## Mo
LAK results
second-order elastic constant C44: 92.23 GPa
ν (Hill average): 0.299
polycrystalline longitudinal elastic wave velocity vl: 6.360 km s⁻¹
polycrystalline transverse sound velocity: 3.402 km s⁻¹
θD from elastic constants: 446.0 K
observed: C44 = 110 GPa (bcc, single crystal, 298 K), Poisson's ratio = 0.307, longitudinal speed of sound = 6475 m/s (293 K), transverse speed of sound = 3350 m/s (298 K), Debye temperature = 380 K (approximate value)

## YScN2 (space group I4_1/amd, No. 141)
PET-OMAD-S (machine-learned potential) results
second-order elastic constant C44: 124.7 GPa
ν (Hill average): 0.198
polycrystalline longitudinal elastic wave velocity vl: 8.130 km s⁻¹
polycrystalline transverse sound velocity: 4.990 km s⁻¹
θD from elastic constants: 701.6 K

## Ni8CoFe2Mn (space group P4mm, No. 99)
PET-OMat-S (machine-learned potential) results
second-order elastic constant C44: 133.0 GPa
ν (Hill average): 0.270
polycrystalline longitudinal elastic wave velocity vl: 5.839 km s⁻¹
polycrystalline transverse sound velocity: 3.279 km s⁻¹
θD from elastic constants: 487.1 K

## wurtzite HgTe (space group P63mc), on the lattice of CdTe
GGA-PBEsol results
remark: doubtful
second-order elastic constant C44: 10.64 GPa
ν (Hill average): 0.374
polycrystalline longitudinal elastic wave velocity vl: 2.779 km s⁻¹
polycrystalline transverse sound velocity: 1.248 km s⁻¹
θD from elastic constants: 128.9 K
observed: unstrained HgTe (F-43m): Poisson's ratio = 0.344 (isotropic average of measured elastic constants), longitudinal speed of sound = 2.76 km/s (298 K); unstrained HgTe (zincblende, F-43m): Debye temperature = 143 K (T → 0 limit, from elastic constants, ultrasonic pulse superposition)

## SnZnO3 (space group R3m, No. 160)
MACE-MPA-0+D3(BJ) (machine-learned potential) results
second-order elastic constant C44: 46.55 GPa
ν (Hill average): 0.394

## rock-salt HfN (space group Fm-3m)
GGA-PBE results
second-order elastic constant C44: 123.9 GPa
ν (Hill average): 0.252
polycrystalline longitudinal elastic wave velocity vl: 5.924 km s⁻¹
polycrystalline transverse sound velocity: 3.410 km s⁻¹
θD from elastic constants: 498.4 K
observed: C44 = 150 GPa (rock salt), Poisson's ratio = 0.25 (cubic), Debye temperature = 421 K (B1, calorimetric, computed per mole of metal atoms only, low-temperature specific heat)

## L12 Al3Sc
r2SCAN meta-GGA results
second-order elastic constant C44: 80.45 GPa
ν (Hill average): 0.175
polycrystalline longitudinal elastic wave velocity vl: 8.043 km s⁻¹
polycrystalline transverse sound velocity: 5.047 km s⁻¹
θD from elastic constants: 643.0 K
observed: Poisson's ratio = 0.22 (L1_2, 298 K)

## Lu3GaO6 (space group R3, No. 146)
MACE-MPA-0 (machine-learned potential) results
second-order elastic constant C44: 70.15 GPa
ν (Hill average): 0.310
polycrystalline longitudinal elastic wave velocity vl: 5.242 km s⁻¹
polycrystalline transverse sound velocity: 2.749 km s⁻¹
θD from elastic constants: 392.8 K

## CrMoC2 (space group P4/mmm)
MACE-MPA-0 (machine-learned potential) results
second-order elastic constant C44: 88.79 GPa
ν (Hill average): 0.340
polycrystalline longitudinal elastic wave velocity vl: 7.954 km s⁻¹
polycrystalline transverse sound velocity: 3.915 km s⁻¹
θD from elastic constants: 619.4 K

## theta-TaN (space group P-6m2, No. 187)
PET-OMAD-S (machine-learned potential) results
second-order elastic constant C44: 184.1 GPa

## IrGa2 (space group P4/mmm, No. 123)
SevenNet-l3i5 (machine-learned potential) results
second-order elastic constant C44: 21.30 GPa
ν (Hill average): 0.411
polycrystalline longitudinal elastic wave velocity vl: 4.101 km s⁻¹
polycrystalline transverse sound velocity: 1.597 km s⁻¹
θD from elastic constants: 207.1 K

## HfFe2 (space group Fd-3m)
r2SCAN meta-GGA results
second-order elastic constant C44: 110.1 GPa
maximum local spin moment: 2.471 Bohr magnetons
ν (Hill average): 0.239
polycrystalline longitudinal elastic wave velocity vl: 5.064 km s⁻¹
polycrystalline transverse sound velocity: 2.965 km s⁻¹
θD from elastic constants: 401.4 K

## HfZrN2 (space group P4/mmm, No. 123), on the lattice of ZrTiN2
MACE-MPA-0 (machine-learned potential) results
second-order elastic constant C44: 119.9 GPa
ν (Hill average): 0.320
polycrystalline longitudinal elastic wave velocity vl: 7.431 km s⁻¹
polycrystalline transverse sound velocity: 3.823 km s⁻¹
θD from elastic constants: 571.0 K

## CuPt2Co (space group I-4m2, No. 119)
EAM (force field) results
second-order elastic constant C44: 88.02 GPa
ν (Hill average): 0.378

## Al6Ta3Hf3C10 (space group P-3m1, No. 164)
SevenNet-l3i5 (machine-learned potential) results
second-order elastic constant C44: 116.4 GPa
ν (Hill average): 0.272
polycrystalline longitudinal elastic wave velocity vl: 6.413 km s⁻¹
polycrystalline transverse sound velocity: 3.589 km s⁻¹
θD from elastic constants: 525.1 K

## PdCoRuSi6 (space group I4mm, No. 107)
MACE-MPA-0 (machine-learned potential) results
second-order elastic constant C44: 56.00 GPa

## TaP (space group I41md)
GGA-PBEsol results
second-order elastic constant C44: 113.7 GPa
ν (Hill average): 0.268
polycrystalline longitudinal elastic wave velocity vl: 5.790 km s⁻¹
polycrystalline transverse sound velocity: 3.262 km s⁻¹
θD from elastic constants: 433.7 K

## Ni4FeMn3 (space group P4/mmm, No. 123)
PET-OMat-S (machine-learned potential) results
second-order elastic constant C44: 101.2 GPa
ν (Hill average): 0.330
polycrystalline longitudinal elastic wave velocity vl: 5.276 km s⁻¹
polycrystalline transverse sound velocity: 2.655 km s⁻¹
θD from elastic constants: 387.2 K

## Au
GGA-PBE results
second-order elastic constant C44: 26.40 GPa
ν (Hill average): 0.437
polycrystalline longitudinal elastic wave velocity vl: 3.013 km s⁻¹
polycrystalline transverse sound velocity: 1.007 km s⁻¹
θD from elastic constants: 130.3 K
observed: C44 = 41.95 GPa (single crystal, 293 K, adiabatic), Poisson's ratio = 0.42 (fcc), longitudinal speed of sound = 3240 m/s (293 K, hard drawn), transverse speed of sound = 1200 m/s, or 1.2 km/s (293 K, hard drawn), Debye temperature = 164 K (calorimetric, from T-cubed law below 20 K)

## NiCoCu (space group I4mm, No. 107)
EAM (force field) results
second-order elastic constant C44: 104.3 GPa
ν (Hill average): 0.304
polycrystalline longitudinal elastic wave velocity vl: 5.316 km s⁻¹
polycrystalline transverse sound velocity: 2.820 km s⁻¹
θD from elastic constants: 418.6 K

## HfTiCN (space group I-4m2, No. 119)
SevenNet-0 (machine-learned potential) results
second-order elastic constant C44: 105.4 GPa
ν (Hill average): 0.275
polycrystalline longitudinal elastic wave velocity vl: 6.953 km s⁻¹
polycrystalline transverse sound velocity: 3.871 km s⁻¹
θD from elastic constants: 574.9 K
observed: HfTiCN (alloy, Fm-3m): Poisson's ratio = 0.21 (sound velocity)

## Mo3Cu (space group R-3m, No. 166)
EAM (force field) results
remark: doubtful: it relaxed to a cell whose proportions differ from the given one's by over 8%
second-order elastic constant C44: 35.90 GPa
ν (Hill average): 0.350
polycrystalline longitudinal elastic wave velocity vl: 4.398 km s⁻¹
polycrystalline transverse sound velocity: 2.112 km s⁻¹
θD from elastic constants: 277.9 K

## Hf2BO (space group R-3m, No. 166)
MACE-MPA-0 (machine-learned potential) results
second-order elastic constant C44: 88.08 GPa
ν (Hill average): 0.276
polycrystalline longitudinal elastic wave velocity vl: 4.743 km s⁻¹
polycrystalline transverse sound velocity: 2.637 km s⁻¹
θD from elastic constants: 370.2 K

## B2Te5 (space group I4/m, No. 87)
PET-OMat-S (machine-learned potential) results
second-order elastic constant C44: 12.53 GPa
ν (Hill average): 0.240
polycrystalline longitudinal elastic wave velocity vl: 3.010 km s⁻¹
polycrystalline transverse sound velocity: 1.761 km s⁻¹
θD from elastic constants: 189.8 K